At the OFR2 level, Ta<sub>2</sub>CaSr<sub>3</sub>O<sub>9</sub> [P-3m1] shows a V/N of 14.0 A^3/atom.
According to HSE06, GePbS<sub>4</sub> [I-4] has a V/N of 28.1 A^3/atom.
According to PBEsol, PtNi5 [P4/mmm] has a V/N of 11.3 A^3/atom.
At the r²SCAN+D3(BJ)-ATM level, MgCdHg2Se4 [Pm] shows a V/N of 28.2 A^3/atom.
At the PET-MAD-S 1.6 (machine-learned potential) level, Zn<sub>2</sub>Ge [Fm-3m] shows a V/N of 17.8 A^3/atom.
According to PBEsol, Nb<sub>4</sub>CN [P-3m1] has a V/N of 13.6 A^3/atom.
At the LDA level, ordered Ca<sub>2</sub>AsCl<sub>0.5</sub>I<sub>0.5</sub> [R-3m] shows a V/N of 26.9 A^3/atom.
At the PBEsol level, MgLaRhGe2 [I-4m2] shows a V/N of 19.3 A^3/atom.
According to PBEsol, silicon ditelluride (SiTe<sub>2</sub>) [Fd-3m] has a V/N of 25.7 A^3/atom.
According to r²SCAN+D3(BJ)-ATM, AsP<sub>5</sub> [Cm] has a V/N of 20.7 A^3/atom.
According to r²SCAN+rVV10, SnPd<sub>6</sub>Ta [P4/mmm] has a V/N of 15.4 A^3/atom.
At the HSEsol level, Tl3BiSe4 [I4/mmm] shows a V/N of 27.1 A^3/atom.
At the PET-OMAD-S (machine-learned potential) level, Sr<sub>3</sub>Mg<sub>3</sub>As<sub>4</sub>P<sub>2</sub> [P-62m] (remark: doubtful: the cells may differ in a second way, such as a distortion that only some of them made, so their differences needn't come from the stated change) shows a V/N of 24.2 A^3/atom.
At the PET-MAD-S 1.6 (machine-learned potential) level, FrBr<sub>2</sub> [C2/m] shows a V/N of 43.6 A^3/atom.
According to HSE06, ZrKCs<sub>2</sub>OBr<sub>5</sub> [I4mm] has a V/N of 36.3 A^3/atom.
According to MS-B86bl, Te<sub>3</sub>SeO<sub>8</sub> [C2] has a V/N of 16.1 A^3/atom. In experiments on Te3SeO8 (P-1), the volume is 14.64 Å³/atom (diffraction).